Calculated properties

* Hg₃MgSe₄ in Pm3̄m: HSE06 hybrid DFT calculated band gap 0.0 eV
* BaPtSeO6 in P312: DD-r2SCANH calculated band gap 4.7 eV
* Ti₃La₄O₁₂ in R3̄: r2SCAN+rVV10 calculated band gap 3.5 eV [experimental value: band gap = 3.95 eV (powder, diffuse reflectance onset)]
* Ga4Al3PAs6 in R3m, +3% uniaxial strain along [0001], other dimensions held: HSE06 hybrid DFT calculated band gap 1.5 eV
* ZnS in P42/mnm: HSE06 hybrid DFT calculated band gap 3.5 eV [experimental value: ZnS (phase not stated): band gap = 3.66 eV (300 K)]
* AlYF₆ in Fm3̄m, biaxially strained by +3% in the (001) plane: revTPSS calculated band gap 7.5 eV
* Tl₂Au₂I₃Br₅ in P1, +3% biaxial strain parallel to (001), zero out-of-plane strain: DD-r2SCANH calculated band gap 1.6 eV
* 2H-tin disulfide in P3̄m1, [112̄0] axis strained by +2.4%, remaining dimensions unchanged: HSE06+D3(BJ) calculated band gap 2.0 eV [experimental value: unstrained SnS2 (hexagonal, P-3m1): band gap = 2.3 eV]
* GaCoFe₂ in F4̄3m: DFT (PBEsol) calculated band gap 0.0 eV
* Heusler AlIr₂Mn: vdW-DF2 calculated band gap 0.0 eV
* Ni2AgSn in P63/mmc: DFT-LDA calculated band gap 0.0 eV
* W₅NbTa₄ in P4/mmm: r2SCAN+SOC calculated band gap 0.0 eV
* Cd₄SSe₃ in Pmn2₁, at p = 6 GPa: HSE06 hybrid DFT calculated band gap 1.9 eV
* PtV₅ in P1̄: HSE06 hybrid DFT calculated band gap 0.0 eV
* SnZrBr₈ in P2: HSE06+D3 calculated band gap 2.8 eV
* rubidium dibromoiodide (RbIBr₂) in R3̄m, lattice fixed to that of CsIBr₂: DFT (PBEsol) calculated band gap 1.7 eV